We ran QSGW with the vertex on SrCa3Si2 (space group I-42d, #122) and found that its vertex-corrected QSGW band gap is 1.27 eV and its smallest direct gap in vertex-corrected quasiparticle self-consistent GW is 1.27 eV.
When selenium monosulfide (space group C2, #5) is calculated with QSGW with the vertex, the vertex-corrected QSGW band gap is 2.58 eV and the smallest direct gap in vertex-corrected quasiparticle self-consistent GW is 2.81 eV.
Measurements on LiBO2 (P21/c) find an optical gap of 7.56 eV (vacuum-UV transmission cutoff). When lithium metaborate (space group Pna21, #33) is calculated with QSGW with the vertex, the vertex-corrected QSGW band gap is 12.37 eV and the smallest direct gap in vertex-corrected quasiparticle self-consistent GW is 12.74 eV.
When LiOsO4 (space group C2/m, #12) is calculated with QSGW with the vertex, the vertex-corrected QSGW band gap is 2.38 eV and the smallest direct gap in vertex-corrected quasiparticle self-consistent GW is 2.46 eV.
We ran QSGW with the vertex on KNa2LiBe2F8 (space group P-3m1) and found that its vertex-corrected QSGW band gap is 14.20 eV and its smallest direct gap in vertex-corrected quasiparticle self-consistent GW is 14.21 eV.
When ZrOSe (space group P3m1, #156) is calculated with QSGW with the vertex, the vertex-corrected QSGW band gap is 1.67 eV and the smallest direct gap in vertex-corrected quasiparticle self-consistent GW is 2.42 eV.